B2CoMnPt2 (Cm), +1.2% (001) biaxial strain / SevenNet-l3i5 (machine-learned potential) / volume: 11 Å³/atom
PdSi2Ti (Pmc2_1), -1% (100) biaxial strain / DFT (PBEsol) / volume: 14 Å³/atom
AsCoY (P6_3/mmc) / DFT (PBE) / volume: 18 Å³/atom
RuCoAl2 (I4/mmm) / DFT (PBE) / volume: 13 Å³/atom
bcc antimony / r²SCAN+D4 / volume: 26 Å³/atom; vs measured: Sb (R-3m): volume 30.21 Å³/atom (299 K, diffraction)
ZnGeN2 (zinc germanium nitride) (R-3m) / PBE+D3 / volume: 10 Å³/atom; vs measured: ZnGeN2 (Pna21): volume 11.40 Å³/atom (diffraction)
GeHfSi7Ti7 (Pm), +3% (001) biaxial strain / r2SCAN meta-GGA / volume: 16 Å³/atom
Cd2Pb2S3Se (P3m1) / MACE-MPA-0 (machine-learned potential) / volume: 31 Å³/atom
NiO8Rb3V2 (P-3m1) / PBE+U / volume: 17 Å³/atom
SrSnO3 (strontium stannate) (Imma) / PET-OMat-S (machine-learned potential) / volume: 14 Å³/atom; vs measured: SrSnO3 (Pnma): volume 13.07 Å³/atom (diffraction)
C4NbTa2Ti (R3m), -1% (0001) biaxial strain / PET-MAD-S 1.6 (machine-learned potential) / volume: 11 Å³/atom
CGe2Si (Cm) / MACE-MPA-0 (machine-learned potential) / volume: 16 Å³/atom
Sc3YAl2N6 (C2/m) / DFT (PBEsol) / volume: 11 Å³/atom
Al2Ga3N5 (R3m), -0.75% (0001) biaxial strain / PET-OMat-S (machine-learned potential) / volume: 11 Å³/atom
Ag6ZnSi (Pmm2), +1.5% biaxial strain in the (001) plane / PET-OMat-S (machine-learned potential) / volume: 17 Å³/atom
δ′-niobium nitride (P6_3/mmc) / r2SCAN meta-GGA / volume: 11 Å³/atom; vs measured: volume 10.55 Å³/atom (diffraction)
Al5CuW2 (P4/mmm), +1.6% (110) biaxial strain / DFT (PBE) / volume: 15 Å³/atom
cubic perovskite BaMoO3 (Pm-3m) / PET-OMAD-S (machine-learned potential) / volume: 13 Å³/atom
CoZrO3 (R3c) / DFT (PBE) (remark: doubtful) / volume: 12 Å³/atom
Ge6Si5Sn (Cm) / GFN1-xTB (tight binding) / volume: 24 Å³/atom
HfMo2N3 (P6_3/mmc), +1% (11-20) biaxial strain / DFT (PBEsol) / volume: 10 Å³/atom
CoMnO7P2 (C2) / PBE+U / volume: 11 Å³/atom
Cu2NiRu (Cm), -1% (100) biaxial strain / PET-OMat-S (machine-learned potential) / volume: 12 Å³/atom
RuO4 (ruthenium tetroxide) (C2/c), under 8 GPa pressure / r²SCAN+D3(BJ) / volume: 12 Å³/atom